DFT results

crystal; symmetry; case; experimental value; theory; remark; result
double perovskite Ba₂CaMoO₆; -; (110) surface, d_slab = 9.0 Å; -; DFT-PBE; -; computed minimum direct energy gap 1.940 eV
NiAg₂Al₅; Pmm2; (110) surface, d_slab = 11.6 Å; -; DFT-PBEsol; -; density of states N(E) averaged over approximately EF ± 0.2 eV 0.377 states/eV per atom
SiSe₂; I4̄2d; (110) surface, d_slab = 10.0 Å; -; DFT-PBE; -; "average nearest-neighbor distance 2.247 Å; height difference between the highest and lowest nuclei in the film 10.45 Å; minimum interatomic distance 2.094 Å"
Fe3NiB2; Fmm2; -; -; MACE-MPA-0 (machine-learned potential); without LO-TO splitting; highest-frequency Γ mode without LO–TO splitting 496 cm^-1
delafossite AgInO₂; R3̄m; (112̄0) surface, d_slab = 9.8 Å; -; DFT-r2SCAN; -; surface energy per unit area 1.04 J m⁻²
CdMgZn2Se2Te2; Cmm2; -; -; DFT-r2SCAN; -; mh* (harmonic average over directions) 0.300 m0
AgHF₂; R3̄m; neutral fluorine self-interstitial, 52-atom simulation cell, with respect to the elemental phases; -; DFT-PBEsol; doubtful: it includes the strain energy of another functional's geometry; defect formation energy -0.99 eV
ordered Ge₀.₅Si₀.₅O₂; Cmmm; biaxially strained by -1.5% in the (001) plane (tetragonal {001}); -; PBE0@PBE; -; "computed maximum gap around the Fermi energy 5.942 eV; computed electronic gap between occupied and empty levels 5.942 eV"
MnNiTi₂O₆; R3; gold substituting for nickel, substitution level 1/4; -; r²SCAN+rVV10; -; "net spin magnetic moment per cell 13 μB; maximum spin magnetic moment on a single atom 3.972 μB"
ordered W₀.₂₅Mo₀.₇₅Se₂; P6̄m2; neutral molybdenum vacancy (site 1 of 2), 36-atom simulation cell; -; rev-vdW-DF2; doubtful: the moment doesn't fit the electron count, so bands are partly filled on this k-mesh; computed electronic gap between occupied and empty levels 0.000 eV
monoclinic Ga2S3; Cc; (010) surface, 6.6 Å film; bulk Ga2S3 (Cc): band gap 2.8 eV; AM05; -; computed minimum direct energy gap 2.023 eV
NaCl-type NdO; -; (001) surface, d_slab = 5.0 Å; -; DFT-PBEsol; -; "density of states N(E) averaged over approximately EF ± 0.2 eV 6.349 states/eV per atom; spin polarization P close to the Fermi level 97.31 %; maximum spin magnetic moment on a single atom 3.487 μB"
ordered CdS₀.₆₂₅Se₀.₃₇₅; P3m1; iodine substituting for sulfur (site 3 of 5), substitution level 1/15; -; DFT-r2SCAN; -; substitutional energy 1.30 eV
c-Si; -; -; volume 20.02 Å³/atom (300 K, diffraction); MEAM (force field); -; atomic volume 20.0 A^3/atom
YLuScAlO6; R3; -; -; DFT-PBEsol; -; ε(0) 17.4
cubic double perovskite Ba₂MgWO₆; -; neutral barium vacancy, 30-atom simulation cell; -; DFT-r2SCAN; -; computed electronic gap between occupied and empty levels 0.000 eV